DFT results

According to HSE06, YScO3 (P63cm) has a computed smallest direct gap of 4.87 eV.

According to r2SCAN+U, SrCu2O3 (I4_1/amd) has a computed smallest direct gap of 1.67 eV.

According to HSE06, CuBS2 (Pmc2_1) has a computed smallest direct gap of 2.46 eV. Measurements on CuBS2 (I-42d) find an optical gap of 3.61 eV (at an unstated temperature, by diffuse reflectance, on a powder).

At the HSE06+D3 level, C2NF3 (P2_1/c) shows a computed smallest direct gap of 8.78 eV, a theoretical density of 1.67 g/cm^3 and a ΔE vs. competing phases of 358 meV/atom.